PET-MAD-S 1.6 (machine-learned potential) gives rock-salt TaC (Fm-3m) a volume of 11.1 Å^3/atom. When it is measured, the volume is 11.04 Å³/atom (diffraction).
PET-OMat-S (machine-learned potential) gives Ag5Sn (P-62m) (remark: without LO-TO splitting) a maximum zone-center phonon frequency (no LO-TO splitting) of 146 cm-1.